{"formula": "NaCl-type KBr", "measured": "volume = 35.69 Å³/atom (diffraction)", "xc": "PBE", "cell volume per atom [Å^3/atom]": 37.4}
{"formula": "BeHf3", "sg": "P6_3/mmc", "xc": "PBE", "density of states N(E) averaged over approximately EF ± 0.4 eV [states/eV per atom]": 0.878}
{"formula": "LiRbS", "sg": "P4/nmm", "xc": "PBEsol", "bulk modulus B [GPa]": 27}
{"formula": "ScGaN2", "sg": "P3m1", "case": "+1% biaxial strain in the (0001) plane", "xc": "PBE", "electron band mass [m_e]": 0.20}